Calculations on CsCl-type MgRh in Pm-3m with DFT (PBE) (remark: without LO-TO splitting) yield a highest zone-center phonon frequency of 273 cm-1. With DFT (PBEsol), we obtain for Ni₂AsBi in P6̄m2 ((0001) biaxial strain, ε = -0.75%) a volume of 16.3 Å³/atom. With DFT (r2SCAN), we obtain for Hf2Ti3VN6 in Cm (+1.5% uniaxial strain along [001], other dimensions held) a calculated band gap of 0.00 eV. Calculations on gamma-Ge3N4 in Fd-3m (-0.75% biaxial strain in the (001) plane) with DFT (PBEsol) yield an energy relative to the unstrained cell of 1.467 meV/atom and a mean in-plane stress, positive in tension of -3.108 GPa. With r²SCAN+SOC, we obtain for Hf₂Si₂PBr in P4mm (remark: doubtful: it includes the strain energy of another functional's geometry) a formation energy of -0.79 eV/atom. Calculations on TaNbMo₂As₄ in Pm ((001) biaxial strain, ε = -2.4%) with PET-OMat-S (machine-learned potential) yield a volume of 16.9 Å³/atom. Calculations on a sheet of CdSn3O4 (-1% uniaxial strain in its plane, at right angles to a shortest lattice vector) with DFT (PBEsol) (remark: doubtful) yield an electron affinity of 2.80 eV. Calculations on SnGe2Si3N8 in C2 with SevenNet-l3i5 (machine-learned potential) yield a shear modulus (Hill average) of 95.27 GPa, a Young's modulus (Hill average) of 247.3 GPa, a Poisson's ratio (Hill average) of 0.298, a Vickers hardness (empirical estimate) of 14.38 GPa, a longitudinal speed of sound in a polycrystal of 8.287 km/s and a transverse speed of sound in a polycrystal of 4.445 km/s. Calculations on alpha-manganese sulfide with DFT (r2SCAN) (remark: not the ground state; without LO-TO splitting) yield a highest zone-center phonon frequency of 173 cm-1. In the lab, it shows a highest zone-centre phonon of 185 cm⁻¹ (rock salt, infrared reflectance). Calculations on TiCoSi in Pnma with LDA (VWN) yield a density of states within about 0.4 eV of the Fermi level of 0.797 states/eV per atom. With PET-OMAD-S (machine-learned potential), we obtain for MoGeSi in I4mm a volume of 14.0 Å³/atom. Calculations on Li₂F in P3̄m1 with DFT (r2SCAN) yield a formation energy of -1.99 eV/atom.